monoclinic ordered In₀.₇₅Al₀.₂₅As (space group No. 8), Cm chemical order, 46% hetero-pairs by DFT-LDA => volume per atom 26 Å3/atom
MgLu2S4 (space group Fd-3m), started as Fd-3m by MACE-MPA-0+D3(BJ) (machine-learned potential) => structural energy difference relative to the I41/amd form 0.000 meV per atom
Ag3Cu3Sn2 (space group Pm), +2.4% biaxial strain in the (001) plane by r2SCAN meta-GGA => electronic density of states near the Fermi level (within about 0.2 eV) 0.241 states/eV per atom, E_strained − E_unstrained 4.461 meV per atom, average in-plane stress (tensile positive) 1.459 GPa
trigonal ordered NiSe₀.₂₅Te₀.₇₅ (space group No. 164), P3̄m1 chemical order, 25% hetero-pairs by MACE-MPA-0 (machine-learned potential) => E_f -0.2 eV/atom
rhombohedral PbSnSSe (space group No. 160), biaxially strained by -2% in the (0001) plane by PET-MAD-S 1.6 (machine-learned potential) => E_strained − E_unstrained 4.306 meV per atom, average in-plane stress (tensile positive) -1.188 GPa
MoW2S9 (space group Cmmm) by DFT (PBEsol) => bulk modulus B 76 GPa
monoclinic ordered Mg₀.₂Zn₀.₈O (space group No. 8), biaxially strained by +0.5% in the (100) plane by rigid-ion Morse (force field) => volume per atom 12 Å3/atom
monoclinic ordered PbS₀.₅Se₀.₅ (space group No. 12), (001) in-plane biaxial strain of +3%, no out-of-plane cell relaxation by mBJ => theoretical minimum vertical band gap 1.228 eV; vs experimental value: unstrained PbS0.5Se0.5 (alloy, Fm-3m): band gap = 0.33 eV (300 K)
tetragonal Fe₂CoNi (space group No. 123), uniaxial strain ε = +1% along [001] by DFT-LDA => average Poisson strain -0.430 %
tetragonal BaSrRu₂O₆ (space group No. 123), (001) in-plane biaxial strain of -4.5%, no out-of-plane cell relaxation by DFT-LDA => theoretical E_g 0.0 eV
Sc5InN6 (space group C2/m) by PET-OMat-S (machine-learned potential) => volume per atom 12 Å3/atom
ScPb2SbO6 (space group Fm-3m) by DFT-LDA => theoretical minimum vertical band gap 2.548 eV
tetragonal HfZr₂Se₆ (space group No. 139) by MACE-MPA-0 (machine-learned potential) => E_f -1.0 eV/atom
Al5P3As2 (space group R3m) by PBEsol+D3(BJ) => hole effective mass (harmonic mean over directions) 0.303 m_e
Ge2SiC3 (space group P3m1) by PBEsol0 => theoretical minimum vertical band gap 4.147 eV
monoclinic Y₂GeO₅ (yttrium oxyorthogermanate) (space group No. 15), biaxially strained by -0.8% in the (001) plane by DFT (PBE) => effective mass of electrons 0.47 m_e